{"compound": "(20-21) SrIr2P2 surface", "space_group": "P3221", "method": "r²SCAN", "specific surface energy [J/m2]": 1.24}
{"compound": "Y2PtZn", "space_group": "P21/m", "method": "the RPA on formation and cohesion (on r2SCAN's orbitals)", "RPA formation energy [eV atom⁻¹]": -0.855, "E_coh (RPA) [eV atom⁻¹]": 4.66}
{"compound": "Cr2Mn3Ga", "space_group": "P4/mmm", "method": "OFR2", "volume per atom [Å^3/atom]": 11.2}
{"compound": "Mg8ZnN6", "space_group": "Fmmm", "method": "r²SCAN", "volume per atom [Å^3/atom]": 16.4}
{"compound": "Cd4Te2SeS", "space_group": "I-42m", "method": "r²SCAN", "magnetic moment [μB per atom]": 0.00}
{"compound": "Cd2OS", "space_group": "I-42d", "method": "r2SCAN+U", "volume per atom [Å^3/atom]": 20.3}
{"compound": "Na4Ti5O12", "space_group": "P-3", "method": "the RPA on the volume (on PBEsol's orbitals)", "RPA equilibrium volume [Å^3/atom]": 11.16, "experimental value": "Na4Ti5O12 (P3): volume = 11.15 Å³/atom (295 K, diffraction)"}
{"compound": "YAlS3", "space_group": "Ama2", "method": "r2SCAN+rVV10", "volume per atom [Å^3/atom]": 25.3}